stannite InMn2CuSe4, ε_biax = -1.5% in the (001) plane by r2SCAN -> maximum site-projected spin moment 4.342 μ_B, strain energy 1.899 meV atom⁻¹, average in-plane stress (tensile positive) -0.830 GPa
WCl6 (space group R-3), at 8 GPa by rev-vdW-DF2 -> volume 19.8 Å3/atom; vs measured: WCl6 (R-3) at ambient pressure: volume = 25.50 Å³/atom (diffraction)
Ge4SSe7 (space group P3m1) by rVV10 -> volumetric mass density 5.190 g/cm^3, mean NN distance 2.606 Å, cell length a 3.665 Å, lattice parameter c 24.08 Å, Ge-site bond length averaged over the 6 nearest neighbours 2.610 Å
NaAgHgGeSSe3 (space group P1), -1% biaxial strain in the (010) plane by PBEsol -> strain energy 0.381 meV atom⁻¹, average in-plane stress (tensile positive) -0.204 GPa
magnesium cadmium zinc selenide MgCdZnSe3 (space group P1) by MACE-MPA-0+D3(BJ) (machine-learned potential) -> formation energy from the elements -0.83 eV per atom
ScPdCuGe2 (space group I-4m2) by PBEsol (remark: without LO-TO splitting) -> highest phonon wavenumber at q = 0 (without LO–TO splitting) 307 cm-1
SnSi3Ge4 (space group P3m1) by LDA -> near-Fermi-level density of states (DOS, window half-width ≈ 0.2 eV) 0.105 states/eV per atom
gallium aluminum antimonide GaAl3Sb4 (space group I-42m) by LDA -> volume 28.2 Å3/atom
Zn4Hg2TeSSe4 (space group C2), strained +2.4% in shear between [100] and [010] by LMBJ -> calculated direct gap E_g,dir 1.521 eV
W-Nb-Mo compound W4Nb3Mo (space group Cm) by PBEsol -> volume 16.2 Å3/atom
Hg2Tl2RbCsS4 (space group P2), ε_biax = +0.5% in the (001) plane by r2SCAN -> cell length a 7.463 Å, b 5.809 Å, lattice parameter c 8.137 Å, volumetric mass density 5.446 g/cm^3, mean NN distance 2.672 Å, shortest Hg–X distance (X in the first shell) 2.341 Å
Re-Os compound ReOs7 (space group P-6m2) by PBEsol -> longitudinal sound velocity v_l (polycrystalline) 6.013 km/s, shear sound speed (polycrystalline) 3.531 km/s, Θ_D (elastic) 483.8 K
VBiO5 (space group C2/c) by PBEsol (remark: doubtful) -> directional harmonic mean hole mass ⟨1/m_h*⟩⁻¹ 3.238 m0
V-Ru-Ir-Ga compound VRuIrGa (space group F-43m), pressure: 3 GPa by v2-sregTM -> near-Fermi-level density of states (DOS, window half-width ≈ 0.2 eV) 0.724 states/eV per atom, ⟨v_F⟩ 1.688 10⁵ m/s, DOS spin polarization near E_F 94.29 %, maximum site-projected spin moment 0.950 μ_B
ZnY2 (space group P4/mmm) by LDA -> near-Fermi-level density of states (DOS, window half-width ≈ 0.2 eV) 1.127 states/eV per atom
Fe-In compound FeIn (space group Pm-3m) by r2SCAN -> volume 16.2 Å3/atom
La-Cu-Ga-Al compound La2CuGaAl6 (space group P4mm) by HSE06 (remark: doubtful) -> near-Fermi-level density of states (DOS, window half-width ≈ 0.2 eV) 0.308 states/eV per atom
K2CdSiSe4 (space group I-42m) by LMBJ -> m_e* 0.37 m0
barium copper nickel oxide Ba2CuNiO4 (space group C2/m), ε_biax = -3% in the (001) plane by SevenNet-l3i5+D3(BJ) (machine-learned potential) (remark: without LO-TO splitting) -> highest phonon wavenumber at q = 0 (without LO–TO splitting) 575 cm-1
Pb4SnS3Se2 (space group Imm2) by r2SCAN -> volume 27.4 Å3/atom
RbAu3Te2 (space group P-3m1) by PET-OMat-S (machine-learned potential) -> C44 5.69 GPa, isotropic Poisson ratio (VRH) 0.357, longitudinal sound velocity v_l (polycrystalline) 1.123 km/s, shear sound speed (polycrystalline) 0.529 km/s, Θ_D (elastic) 53.22 K
scandium hafnium sulfide Sc2HfS4 (space group Cmmm) by PBEsol -> Θ_D (elastic) 412.7 K
hafnium gallium carbide Hf2GaC (space group P6_3/mmc) by optB88-vdW -> volume 16.4 Å3/atom
Ga5P4Sb (space group Imm2), +0.5% biaxial strain in the (100) plane by HSE06 -> calculated direct gap E_g,dir 1.403 eV, strain energy 0.603 meV atom⁻¹, average in-plane stress (tensile positive) 0.875 GPa